Formula, Symmetry, Case, Functional, Result, expt.
MnP-type FeAs, Pnma, -2.4% biaxial strain in the (010) plane, DFT-PBE, unit-cell edge length a 5.337 Å; lattice parameter b 3.356 Å; c lattice constant 5.900 Å; ρ_calc 8.221 g/cm^3; mean nearest-neighbour (NN) spacing 2.308 Å; shortest Fe–neighbor distance in the first coordination shell 2.308 Å, "FeAs (Pnma): a = 5.456, b = 3.328, c = 6.031 Å (4 K, neutron powder diffraction, on the paper's own axes); unstrained FeAs (orthorhombic, Pnma): density = 7.85 g/cm³"
Ta2O5 (tantalum(V) oxide), "C2/m, monoclinic", -, DFT-PBE, unit-cell edge length a 8.678 Å; lattice parameter b 6.719 Å; c lattice constant 5.959 Å; ρ_calc 5.662 g/cm^3; mean nearest-neighbour (NN) spacing 1.884 Å; angle β between the conventional lattice vectors a and c 131.8 degrees, Ta2O5 (orthorhombic): density = 8.27 g/cm³
Cu2PbTiO4, "I-4m2, tetragonal", P = 20 GPa, DFT-PBE, unit-cell edge length a 4.093 Å; c lattice constant 11.03 Å; ρ_calc 8.017 g/cm^3; mean nearest-neighbour (NN) spacing 2.029 Å; shortest O–neighbor distance in the first coordination shell 1.877 Å; longest O bond length in the first coordination shell 2.047 Å, -
Ti2HfMoSi4, "Pmm2, orthorhombic", P = 4 GPa, DFT-PBE, unit-cell edge length a 3.579 Å; lattice parameter b 7.531 Å; c lattice constant 4.454 Å; ρ_calc 6.674 g/cm^3; mean nearest-neighbour (NN) spacing 2.582 Å; shortest Si–neighbor distance in the first coordination shell 2.557 Å, -
ordered PdGe0.25Si0.75, "Pm, monoclinic", under uniaxial strain of -1% in the [100] direction, DFT-PBE, unit-cell edge length a 5.631 Å; lattice parameter b 3.511 Å; c lattice constant 6.230 Å; ρ_calc 7.853 g/cm^3; mean nearest-neighbour (NN) spacing 2.463 Å; shortest Ge–neighbor distance in the first coordination shell 2.526 Å, -
TaRuCo2, "P4/mmm, tetragonal", -, DFT-PBE, unit-cell edge length a 3.739 Å; c lattice constant 3.715 Å; ρ_calc 12.79 g/cm^3; mean nearest-neighbour (NN) spacing 2.635 Å; shortest Ru–neighbor distance in the first coordination shell 2.635 Å; longest Ru bond length in the first coordination shell 2.644 Å, -
ordered W0.5Mo0.5Te2, "P21/m, monoclinic", -, r2SCAN+D3(BJ), unit-cell edge length a 6.296 Å; lattice parameter b 3.498 Å; c lattice constant 14.13 Å; ρ_calc 8.442 g/cm^3; mean nearest-neighbour (NN) spacing 2.738 Å; angle β between the conventional lattice vectors a and c 92.71 degrees, -
ordered ZnS0.8Se0.2, "Cm, monoclinic", -, DFT (r2SCAN), unit-cell edge length a 12.76 Å; lattice parameter b 3.849 Å; c lattice constant 9.424 Å; ρ_calc 4.404 g/cm^3; mean nearest-neighbour (NN) spacing 2.342 Å; angle β between the conventional lattice vectors a and c 119.5 degrees, -